First-principles data

Y2Ir (Fm-3m) was studied in r2SCAN, where its theoretical band-gap energy equals 0.0 eV.

Ga2Ir15Ni6Pt4 (#12) was studied in r2SCAN, where its E_f equals -0.1 eV per atom.

Within r2SCAN, Ni7Pt4 (#2) is found to have a net magnetization of 0.6 μB/atom.

Be2GeO4 (R-3) was studied in r2SCAN, where its net magnetization equals 0.0 μB/atom.

Within r²SCAN+U, Ba2NiO6Pt (#11) is found to have an energy above the lowest-energy combination of other phases of 6 meV per atom.

Er6Pd2Pt (#189) was studied in BEEF-vdW, where its E_f equals -0.7 eV per atom.

Within r2SCAN, NbSnTa3 (#129) is found to have a bulk modulus K of 165 GPa.

B8BiHf4Ta2Tl (#44) was studied in r2SCAN, where its E_f equals -0.8 eV per atom.

W3BC (Cmcm) was studied in r2SCAN, where its E_f equals -0.1 eV per atom.

a (2 1 0)-oriented orthorhombic GeNi2 surface (NM calculation) was studied in r2SCAN, where its specific surface energy equals 1.5 J/m².

Au2Sr3Zn3 (#63) was studied in r²SCAN+rVV10, where its average volume per atom equals 26 Å³/atom.

Within r²SCAN+rVV10, Bi2InTe3 (#164) is found to have a calculated density of 7.75 g/cm³, an atomization energy per atom of 2.72 eV per atom and a DOS at E_F of 0.55 per eV per atom.

Ca4S3Te (#12) was studied in r²SCAN+rVV10, where its E_f equals -2.3 eV per atom.

Within r²SCAN+rVV10, Li2N4SiW (#121) is found to have a calculated density of 5.41 g/cm³, an energy above the lowest-energy combination of other phases of 137 meV per atom and an atomization energy per atom of 5.34 eV per atom.

CsRbLa2Th2Ti2O12 (P1) was studied in r2SCAN, where its calculated density equals 6.96 g/cm³, its energy above the lowest-energy combination of other phases equals 131 meV per atom and its atomization energy per atom equals 6.62 eV per atom.

Within G0W0 with spin-orbit coupling, As4BeGa2Ge (#121) is found to have a theoretical band-gap energy of 1.5 eV.

IrO4Sr (#15) was studied in r2SCAN, where its net magnetization equals 0.0 μB/atom.

LiNbO3-type MgO3Ti was studied in PBEsol, where its bulk modulus K equals 171 GPa. Measurements on MgO3Ti (R-3) find a bulk modulus of 161 GPa (single crystal, high-pressure single-crystal X-ray diffraction).

CrMo2O10Ta (#11) was studied in r²SCAN+U, where its E_f equals -2.3 eV per atom.

O6SnTa2 (#15) was studied in r²SCANh, where its theoretical band-gap energy equals 3.0 eV.

Within r2SCAN, Cu2GeMg3O6 (#12) is found to have a theoretical E_g^dir of 1.27 eV.

A Sn substitutional on In in InN (#216) was studied in a hydrogen-like model (on r²SCAN's band mass) (remark: a hydrogen-like estimate), where its HSE06 ionization energy of the deepest defect level, measured from the nearer band edge equals 0.01 eV and its tin donor binding energy below the conduction band edge with the HSE06 hybrid functional equals 0.01 eV.

FeLiO4V (#63) was studied in r²SCAN+U, where its E_f equals -2.2 eV per atom.

Within r2SCAN, a (1 0 1)-oriented B3TiV surface (#63) is found to have a specific surface energy of 3.4 J/m².

Bi2O9Si3 (#176) was studied in r2SCAN, where its average volume per atom equals 14 Å³/atom.

As4CdHgSi2 (#7) was studied in r2SCAN, where its average volume per atom equals 24 Å³/atom.

C2Nb2O9 (#12) was studied in HSEsol, where its average volume per atom equals 13 Å³/atom.

Within r2SCAN, a (1 0 1)-oriented Ni5Pt4 surface (#139) is found to have a specific surface energy of 2.1 J/m².

Within a learned potential, on slabs that it relaxed and DFT didn't, Co4NbZn4 (#139) is found to have a mean surface energy γ of the equilibrium morphology (slabs relaxed by ML force field, not by DFT) of 1.79 J/m², a percentage area of the dominant form in the equilibrium habit, from slabs optimised with a machine-learned interatomic potential and not DFT of 43 %, a flatness of the equilibrium crystal shape from slabs relaxed with a machine-learning potential rather than DFT of 1, an elongation of the equilibrium crystal shape from slabs relaxed with a machine-learned potential rather than DFT of 1.22 and a sphericity of the equilibrium crystal shape from slabs relaxed with a machine-learning potential rather than DFT of 0.93.

As3Ge5Pt8S8 (#1) was studied in r2SCAN, where its average volume per atom equals 17 Å³/atom.

TlNbF8 (P-1) was studied in r²SCAN+rVV10, where its E_f equals -2.8 eV per atom.

Zr8C5 (R-3m) was studied in r2SCAN, where its net magnetization equals 0.0 μB/atom.